Computed values

CrCuAu6 (P4/mmm) by r2SCAN meta-GGA → volume 17 Å³/atom
Ca2IrZn3Ge4 (P-4m2) by r2SCAN meta-GGA → volume 19 Å³/atom
GeNb2Te4 (P2_1/c) by r²SCAN+rVV10 → volume 26 Å³/atom
Pd2CuSn (Pmma) by r2SCAN meta-GGA → volume 15 Å³/atom
Ca2PdCu3Sn4 (P-4m2) by r2SCAN meta-GGA → volume 21 Å³/atom
RbPF6 (R-3m) by r2SCAN meta-GGA → volume 15 Å³/atom
Cu2CoBr5 (Cm) by r²SCAN+U+rVV10 → volume 29 Å³/atom
LiPaCl6 (C2/m) by r²SCAN+rVV10 → volume 26 Å³/atom
Y4Pt3Si (Pmm2) by r2SCAN meta-GGA → volume 22 Å³/atom
Y12MgFe6 (Im-3) by r2SCAN meta-GGA → volume 25 Å³/atom
La2Cr2Si2N (C2/m) by r2SCAN meta-GGA → volume 19 Å³/atom
NiIn2 (Fddd) by r2SCAN meta-GGA → volume 18 Å³/atom
Ni2Ir (P-3m1) by r2SCAN meta-GGA → volume 12 Å³/atom
CaRhO3 (P6_322) by r2SCAN meta-GGA → volume 13 Å³/atom
PaNiBN (P4/nmm) by r2SCAN meta-GGA → volume 12 Å³/atom
Yb2Si5N8 (Cc) by r2SCAN meta-GGA → volume 12 Å³/atom
PdPtAg2 (R3m) by r2SCAN meta-GGA → volume 16 Å³/atom
C13H8BrN3O (P-1) by r²SCAN+rVV10 → volume 11 Å³/atom
Mg2SbH (P21/m) by r2SCAN meta-GGA → volume 23 Å³/atom
C6H6AgLiN4 (P2_1/c) by r²SCAN+rVV10 → volume 12 Å³/atom; vs expt.: volume = 14.04 Å³/atom (200 K, diffraction)
Na2(BrO3)(ClO3) (P2_1) by r2SCAN meta-GGA → volume 14 Å³/atom
CaLa4Y4 (P-1) by r2SCAN meta-GGA → volume 37 Å³/atom
LiCaGdSe3 (C2/m) by r2SCAN meta-GGA → volume 25 Å³/atom
Sc4Sb2AsP (P2/m) by r2SCAN meta-GGA → volume 22 Å³/atom